3R-MoSSe (space group R3m), sheet, 4 layers
functional: r2SCAN+D3(BJ)
mean nearest-neighbor separation: 2.445 Å
thickness d from the bottommost to the topmost atom: 22.27 Å
mean spacing of neighbouring layers: 6.354 Å

Sn (space group Fm-3m), (111) surface, 11.2 Å film
functional: WC
remark: doubtful: it includes the strain energy of another functional's geometry
surface energy γ: 0.41 J m⁻²
experiment: Sn (I41/amd): mean surface energy = 0.685 J/m² (in Sn vapour, wire stretching)

BiSr₂ (space group I4/mmm)
functional: DFT-PBEsol
mean atomic volume: 37.7 Å3/atom
experiment: volume = 36.98 Å³/atom (diffraction)

CsK3F4 (space group Pm-3m)
functional: optB88-vdW
remark: doubtful: it includes the strain energy of another functional's geometry
mixing energy relative to CsF and KF in the Fm-3m structure: 62.81 meV/atom

Ni₂Fe₃ (space group R-3m)
functional: PET-OMat-S (machine-learned potential)
mean atomic volume: 11.4 Å3/atom

CuNiCoMo(100) surface (space group I-4m2), d_slab = 7.2 Å
functional: AM05
remark: doubtful: it includes the strain energy of another functional's geometry
surface energy γ: 3.02 J m⁻²

monoclinic HfO₂ (space group P2₁/c), N(O) (4-fold site), doped with 12.5% nitrogen
functional: DFT-PBEsol
lattice parameter a: 5.075 Å
unit cell dimension b: 5.195 Å
lattice parameter c: 5.269 Å
mean dopant-site bond length (CN = 4): 2.207 Å
relative change in mean atomic volume: 1.193 %

Sn₂SSe₃ (space group Pm), two-dimensional crystal, 2 layers thick
functional: HSE06@PBE
remark: doubtful
ionization energy: 6.34 eV

Ti, (10-10) film, about 13 Å thick, with Nb for the outermost Ti
functional: WC
calculated energy gap: 0.00 eV

Ni(110) surface (space group Fm-3m), d_slab = 11.0 Å
functional: DFT-PBEsol
mean nearest-neighbor separation: 2.394 Å
slab thickness between the outermost nuclei: 9.611 Å
shortest interatomic distance: 2.361 Å

CuBi (space group P63/mmc), Mg substituting for Bi, 1 in 16
functional: DFT-PBE
remark: doubtful: it includes the strain energy of another functional's geometry
energy of substitution: -0.42 eV

zincblende SnGe
functional: DFT-PBE
mean atomic volume: 29.9 Å3/atom

Ge₂SiC (space group P3m1), P(Si), 1 out of 9
functional: DFT-PBEsol
DOS near E_F (about ±0.4 eV): 0.200 states/eV per atom

Si₂CGe(100) surface (space group P-4m2), d_slab = 15.6 Å
functional: PBE+D3(BJ)
remark: doubtful: it includes the strain energy of another functional's geometry
surface energy γ: 0.69 J m⁻²

AlGaSb₂(11-20) surface (space group R3m), d_slab = 4.4 Å
functional: HSE06@PBE
ionization energy: 5.29 eV

TaLuO₄(001) surface (space group P2/c), d_slab = 7.9 Å
functional: DFT-PBE
mean nearest-neighbor separation: 1.948 Å
slab thickness between the outermost nuclei: 7.043 Å
shortest interatomic distance: 1.844 Å

Si4GeC3 (space group P-43m), neutral Si vacancy, 32-atom cell, from the pure elements
functional: PET-OMat-S (machine-learned potential)
energy of formation: 1.31 eV

AgLi₃Cl₃Br(100) surface (space group I4mm), d_slab = 12.9 Å
functional: DFT-PBE
ionization energy: 5.79 eV

BiSb3Te6 (space group Cm), sheet, 2 layers
functional: PBE+D3(BJ)
mean nearest-neighbor separation: 3.027 Å
thickness d from the bottommost to the topmost atom: 17.53 Å
mean spacing of neighbouring layers: 10.07 Å

MoTaS₂Te₂ (space group P3m1), As(S) (next to 3 Mo), 1 out of 8
functional: DFT (LDA)
remark: doubtful: the cell may not be fully relaxed
DOS near E_F (about ±0.4 eV): 0.520 states/eV per atom

Nb₂O₅ (space group Pbam)
functional: HSE06@PBE
calculated energy gap: 4.43 eV
experiment: Nb2O5 (amorphous): band gap = 3.4 eV

ZrSiC₂(10-10) surface (space group P6₃mc), d_slab = 5.7 Å
functional: DFT-PBE
calculated E_g^dir: 0.501 eV

B₆PN₅ (space group P31m), C(P), doped with 16.7% carbon
functional: GFN1-xTB (tight binding)
calculated largest gap near E_F: 5.639 eV
calculated energy separation between the highest filled and lowest empty states: 0.000 eV

Ge5Si2C (space group P3m1), (11-20) surface, 3.8 Å film
functional: DFT-PBEsol
ionization energy: 4.99 eV

cubic TiSrO₃ (space group Pm-3m), Va(O) (q = 0), relative to the pure elements, supercell of 40 atoms
functional: DFT-PBE
energy of formation: 5.20 eV

ZnMg₂O₃ (space group Cc), Va(Zn) (q = 0), simulation box of 36 atoms
functional: DFT-PBEsol
avg. 1NN radial relaxation around the defect (+ outward, − inward): 0.219 Å
max. displacement of host atoms: 0.309 Å

Mo₂Fe(11-20) surface (space group P-3m1), d_slab = 6.5 Å
functional: PW91
DOS near E_F (about ±0.2 eV): 0.968 states/eV per atom
spin polarization around the Fermi energy: -16.52 %
largest single-site spin moment (m_max): 2.646 Bohr magnetons

Sn₃ZrSe₈, two-dimensional crystal
functional: DFT (r2SCAN)
formation energy from the elements: -0.66 eV atom⁻¹

AlGa₃P₃As (space group R3m), Va(As) (q = 0), relative to the pure elements, supercell of 32 atoms
functional: DFT-PBEsol
energy of formation: 3.05 eV

BN (space group P-6m2), two-dimensional crystal, 2 layers thick
functional: GLLB-SC
calculated energy gap: 7.51 eV
experiment: BN (P-6m2): optical gap = 5.83 eV (film, 1 layer, UV-vis absorption)

In₂RuLi(110) surface (space group Fm-3m), d_slab = 11.4 Å
functional: DFT-PBE
vacuum work function: 4.16 eV

HfTaSe2Te2 (space group Pm), sheet, 1 layer
functional: PBE+D3(BJ)
formation energy from the elements: -0.65 eV atom⁻¹